Q: What does r2SCAN give for TaNb4Sb4 [I4/m]?
A: The crystal elongation from the Wulff construction is 1.97, the Wulff shape flatness is 1, the dominant facet family's share of the equilibrium crystal shape (ECS) area is 69 %, the ⟨γ⟩_Wulff is 0.959 J/m^2, the formation energy E_f of 5 nm NPs is -0.171 eV/atom and the Wadell sphericity of the Wulff polyhedron is 0.84.

Q: What does r2SCAN give for the (113) face of Ga3 Mn5 [P4/mmm, no. 123]?
A: The surface energy is 1.4 J/m^2.

Task: estimate the r2SCAN+U result for Cu1 Ni15 O48 Sr16 [P-1, no. 2].
Answer: bulk modulus B_0 103 GPa

Task: estimate the PBEsol result for the (001) surface of ZrGeSb [P4/nmm].
Answer: surface energy 1.0 J/m^2

Task: estimate the r2SCAN+U result for a neutral O vacancy in B2 Hf1 Ni5 O10 [Pnma, no. 62].
Answer: total magnetic moment difference (cell with one vacancy minus perfect cell) 0.00 Bohr magnetons

Task: estimate the r2SCAN result for Rh2 Y1 [Fd-3m, no. 227].
Answer: volume 18 Å^3/atom
Experiment gives it a volume of 17.29 Å³/atom (diffraction).

Task: estimate the r2SCAN result for a neutral Si vacancy in orthorhombic MgSiN2.
Answer: total magnetic moment difference (cell with one vacancy minus perfect cell) 0.00 Bohr magnetons

Q: What does r2SCAN give for LiCu2 [Fd-3m]?
A: The bulk modulus B_0 is 85 GPa.